DFT results

HSEsol run on ordered CaIn1.5Ga0.5Te4 (space group Pm) finished: lowest zone-center optical phonon frequency (negative if imaginary) = 28.33 cm^-1
PET-OMAD-S (machine-learned potential) run on Sr2PBr (space group I41/amd) finished: G_VRH = 21.62 GPa, E_VRH = 52.96 GPa, elastic stiffness c11 = 93.22 GPa, elastic stiffness c12 = 12.44 GPa, elastic stiffness c13 = 11.59 GPa, elastic stiffness c33 = 46.12 GPa
PET-OMAD-S (machine-learned potential) run on Ca3PCl3 (space group Pm-3m) finished: K_0 = 44 GPa
r2SCAN+D3(BJ)-ATM run on Cs2SeF2Br4 (space group I4/mmm) finished: electron effective mass m* = 0.62 m0
HSE06 run on ScAgCuMg (space group F-43m) finished: lowest zone-center optical phonon frequency (negative if imaginary) = 84.67 cm^-1
r2SCAN run on Mn5Fe (space group P-62m) finished: volumetric mass density = 8.877 g/cm3, average distance from each atom to its closest neighbor = 2.426 Å, cell parameter a = 4.255 Å, unit-cell parameter c = 3.942 Å, average of the 12 shortest interatomic distances from the Fe site = 2.441 Å
r2SCAN run on Ga5N2As3 (space group Imm2) finished: lowest zone-center optical phonon frequency (negative if imaginary) = 73.15 cm^-1
PBEsol run on NbSbP2O10 (space group P4mm), +0.8% isotropic strain within the (001) plane (remark: doubtful) finished: direction-averaged optical dielectric constant = 4.129, long-wavelength index of refraction (isotropic average) = 2.032, birefringence (n_e − n_o) = 0.001
r2SCAN run on LaIr2B2C (space group I4/mmm) finished: intrinsic resistivity at 300 K = 16 μΩ·cm
PBEsol run on NbB4 (space group Immm) finished: K_0 = 255 GPa
PBEsol run on YAgSSe (space group P21) finished: formation energy from the elements = -1.3 eV/atom
rMS-RPBEl run on CsKRbBiF6 (space group R3) finished: formation energy from the elements = -2.5 eV/atom
r2SCAN+rVV10 run on ScPt2Ag (space group P4/mmm) finished: volume per atom = 16 A^3/atom
optB88-vdW run on Sr2HfPtO6 (space group C2/m), +3% isotropic strain within the (001) plane finished: calculated smallest valence-to-conduction band gap at the same k-point = 1.718 eV
MS-B86bl run on iron(II) oxide (FeO) (space group P42/mmc), in the CuO lattice finished: average DOS within approximately ±0.2 eV of the Fermi level = 1.039 states/eV per atom, mean carrier speed at the Fermi energy = 1.749 10⁵ m/s, spin polarization near the Fermi level = -45.74 %, maximum atom-resolved spin moment = 3.017 Bohr magnetons; vs lab value: FeO (Fm-3m): ordered moment = 4.03 μB (for Fe, for the composition Fe₀.₉₉O, at 8 K, by neutron diffraction, on a powder)
TM run on Si2SeO3 (space group C2) (remark: doubtful: the cell and its end members may not have kept one structure) finished: energy relative to the composition-weighted average of SiO2 and SiSe2 in their I-42d forms = 80.56 meV per atom
rev-vdW-DF2 run on MgCuSe2 (space group Cm) finished: average DOS within approximately ±0.2 eV of the Fermi level = 0.617 states/eV per atom
vdW-DF-cx run on KRb3AuICl2 (space group Pm) finished: formation energy from the elements = -1.6 eV/atom
LDA run on ordered Al0.25In0.75P0.75Sb0.25 (space group Pm), -1.2% strain applied along the [100] axis finished: volume per atom = 25 A^3/atom
PBEsol+DMFT run on TiGeN2O (space group Cc) finished: largest long-lived d-shell local moment in the paramagnetic state = 0.016 Bohr magnetons, largest equal-time local magnetic moment of any d shell = 1.274 Bohr magnetons
MVS run on KSbS2 (space group C2/c), -1.5% strain applied along the [010] axis finished: calculated electronic band gap = 2.1 eV; vs lab value: unstrained KSbS2 (C2/c): band gap = 1.67 eV (polycrystal, 300 K, database entry flagged as not calculated)
PBEsol run on TiMo5 (space group P4/mmm) finished: free-carrier plasma energy averaged over all directions = 6.652 eV, basal-plane Drude plasma energy ħω_p = 6.927 eV, intraband plasma energy for polarisation parallel to the c axis = 6.065 eV, direction-averaged resistivity scaling figure of merit (ρ_0λ) = 8.462 10⁻¹⁶ Ω m², (ρλ)_ab = 7.967 10⁻¹⁶ Ω m², ρ_0 × λ (∥ c) = 9.665 10⁻¹⁶ Ω m²
r2SCAN run on Zr3B4 (space group Immm), in the Nb3B4 lattice finished: average DOS within approximately ±0.2 eV of the Fermi level = 0.389 states/eV per atom
PBEsol run on β-Y2Si2O7 (space group C2/m) finished: volume per atom = 13 A^3/atom; vs lab value: volume = 12.92 Å³/atom (280 K, diffraction)